HSE06 gives the (112̄0) surface of α-manganese telluride (film thickness 8.4 Å) (remark: not the ground state) a magnetic moment of 2.5 μB per atom.
r2SCAN predicts that the (001) surface of Mn₂Fe₃ (Fmmm) (film thickness 9.9 Å) has a magnetic moment of 1.9 μB per atom.
HSE03 gives orthorhombic SRO a magnetic moment of 0.4 μB per atom. As measured, it has a saturation moment per atom of 0.32 μB (orthorhombic perovskite, single crystal, magnetization).
r2SCAN gives Ce₂IrFeSi₂ (P4̄m2) (remark: doubtful) a magnetic moment of 0.3 μB per atom.
PBE predicts that a (010) thin film of NbMn (film thickness ~11 Å, {110}-oriented with respect to the parent cubic axes, Cr in place of the outermost Mn) has a magnetic moment of 0.1 μB per atom.
PBEsol gives CoCu₂ (C2/m) a magnetic moment of 0.5 μB per atom.
LDA gives an isolated sheet of HfVS₄ (P2/m) (2-layer stack) a magnetic moment of 0.1 μB per atom.
PBEsol gives the (112̄0) surface of ZrCrCN (P3m1) (film thickness 6.0 Å) a magnetic moment of 0.0 μB per atom.
LDA gives an isolated sheet of Ni₂SbPS₆ (P31m) (2-layer stack) a magnetic moment of 0.0 μB per atom.
revPBE gives a (110) thin film of MnRh (thickness ≈ 8 Å) a magnetic moment of 2.0 μB per atom.
r2SCAN gives diiron arsenide (Fe₂As) (P4/nmm) a magnetic moment of 1.6 μB per atom.
PBEsol gives NiSnBr₆ (R3) a magnetic moment of 0.2 μB per atom.
PBE predicts that the (110) surface of fcc cobalt (film thickness 16.2 Å) has a magnetic moment of 1.7 μB per atom.
PBE gives NiFe (P4/nmm) a magnetic moment of 1.6 μB per atom. As measured, Fe0.5Ni0.5 (alloy, Fm-3m) has a saturation moment per atom of 1.65 μB (magnetisation).
LDA gives an isolated sheet of manganese phosphorus triselenide (MnPSe₃) (C2/m) (2-layer stack) a magnetic moment of 0.9 μB per atom.
PBE gives NiPt (C2/m) a magnetic moment of 0.5 μB per atom. When Ni0.5Pt0.5 (alloy, Fm-3m) is measured, the saturation moment per atom is 0.22 μB (average moment per atom).
PBE+D3(BJ) predicts that GeCrTe₃ (R3̄) has a magnetic moment of 0.6 μB per atom. As measured, it has a net moment of 0.6 μB/atom (roughly, at 2 K, by SQUID magnetometry, on a single crystal).
vdW-DF-cx gives the (001) surface of fcc nickel (film thickness 3.5 Å) a magnetic moment of 0.7 μB per atom.
PBEsol predicts that the (101) surface of dicobalt boride (Co₂B) (I4/mcm) (film thickness 6.4 Å) has a magnetic moment of 0.7 μB per atom.
r2SCAN gives the (100) surface of Fe₃NiP₂ (Pmn2₁) (film thickness 7.0 Å) a magnetic moment of 1.1 μB per atom.
PBE gives the (110) surface of PtPdCo₂ (Pmmm) (film thickness 6.5 Å) a magnetic moment of 1.2 μB per atom.
r2SCAN gives a (112̄0) thin film of CoPdNi (thickness ≈ 8 Å, Pt substituted for the outermost Pd) a magnetic moment of 1.0 μB per atom.
LDA gives calcium manganite (CaMnO₃) (Pnma) (remark: not the ground state) a magnetic moment of 0.6 μB per atom.
LDA predicts that VMn₇CN (P4/mmm) (remark: doubtful) has a magnetic moment of 0.1 μB per atom.